## rhombohedral CaS2C2O6F6 (space group #148)
DFT (LDA) results
remark: doubtful: it relaxed to a cell whose proportions differ from the given one's by over 8%
CBM effective mass: 1.02 m₀

## SrGe2P2 (space group R-3m), sheet, 1 layer
BEEF-vdW results
enthalpy of formation: -0.37 eV atom⁻¹

## Ti4BiSb3 (space group R3)
MS-PBEl results
theoretical bandgap energy: 0.00 eV

## Ti2WB2 (space group P4/mbm), (100) surface, 12.0 Å film
DFT-HSE06 results
N(E) within ~0.2 eV of EF: 0.362 states/eV per atom

## orthorhombic Rb2Co2NiS4 (space group #69), (110) surface, 4.9 Å thick layer
HSE12s results
magnetization M: 0.44 Bohr magnetons per atom

## MgLa2Zn3Al4 (space group P-4m2), neutral Zn vacancy (4-fold site), 30-atom cell
DFT-HSE06 results
N(E) within ~0.4 eV of EF: 0.342 states/eV per atom

## hexagonal Ti3AlC2 (space group #194)
DFT-r2SCAN results
a-axis length: 3.069 angstrom
c lattice constant: 18.64 angstrom
experiment: a = 3.07, c = 18.57 Å (MAX phase)

## hexagonal Ca2PdAl3 (space group #194), (10-10) surface, 9.7 Å thick layer
DFT-PBEsol results
N(E) within ~0.2 eV of EF: 0.530 states/eV per atom

## Sc5CSe4 (space group I4/m), S substituting for Se, 1 in 12
DFT-r2SCAN results
substitution energy: -0.59 eV

## cubic Mn2CoAl (space group #216), W incorporated on the Co sublattice (W_Co), 1 out of 8
DFT-PBEsol results
remark: doubtful
substitution energy: 1.96 eV

## monoclinic SrYAuSe3 (space group #11)
DFT-r2SCAN results
theoretical bandgap energy: 0.46 eV

## tetragonal Ti3Rh2Pd (space group #123), (101) surface, 11.2 Å thick layer
MACE-MPA-0 (machine-learned potential) results
surface formation energy: 1.98 J m-2

## ZrSn2S2Se4 (space group C2/m), sheet, 1 layer
rVV10 results
enthalpy of formation: -0.56 eV atom⁻¹

## orthorhombic Pd3Sb2 (space group #72), (010) surface, 16.3 Å thick layer
DFT (LDA) results
theoretical bandgap energy: 0.00 eV

## triclinic WAl4 (space group #1), Co incorporated on the Al sublattice (Co_Al) (site 5 of 7), 1 out of 24
DFT-PBEsol results
N(E) within ~0.4 eV of EF: 0.427 states/eV per atom

## MgHfSn2 (space group R-3m), (10-10) surface, 3.8 Å film
DFT-PBEsol results
remark: doubtful
N(E) within ~0.2 eV of EF: 0.746 states/eV per atom

## ZrTi2Re8Al (space group P3m1)
LAK results
remark: doubtful: it includes the strain energy of another functional's geometry
mixing enthalpy with respect to P3m1 Ti3Re8Al and P3m1 Zr3Re8Al: -2.812 meV per atom

## tetragonal LuAu4 (space group #87)
DFT-PBEsol results
enthalpy of formation: -0.61 eV atom⁻¹

## tetragonal YSc6Se7S (space group #115), pair arrangement: intermediate
AM05 results
remark: doubtful: it includes the strain energy of another functional's geometry
E(pair) − E(isolated defects): 0.252 eV

## tetragonal Ba2BiNbO6 (space group #87), neutral vacancy on the O sublattice (V_O) (4-fold site), supercell of 40 atoms
DFT-HSE06 results
theoretical maximum bandgap in the neighbourhood of the Fermi energy: 1.888 eV
theoretical HOMO-LUMO energy gap ΔEHL: 1.888 eV
experiment: Ba2BiNbO6 (double perovskite, R-3): band gap 2.8 eV (film, 300 K, UV-vis-NIR absorption)

## tetragonal SiGe (space group #91), (001) surface, 9.7 Å slab, dangling bonds saturated with H
DFT-r2SCAN results
theoretical bandgap energy: 1.49 eV
experiment: Si0.5Ge0.5 (alloy, amorphous): optical gap 1.43 eV (film, hydrogenated a-Si,Ge:H, about 50 at.% Ge, magnetron sputtered, Tauc plot)

## hexagonal LaPt2Ga (space group #194)
PET-OMAD-S (machine-learned potential) results
enthalpy of formation: -0.94 eV atom⁻¹

## rhombohedral Y8SiAs4S3 (space group #166), Bi incorporated on the As sublattice (Bi_As) (site 1 of 2), 1 out of 8
DFT-PBEsol results
N(E) within ~0.4 eV of EF: 0.249 states/eV per atom

## Ta2WMo2S10 (space group Cm), sheet, 1 layer
r2SCAN+D3(BJ) results
enthalpy of formation: -1.04 eV atom⁻¹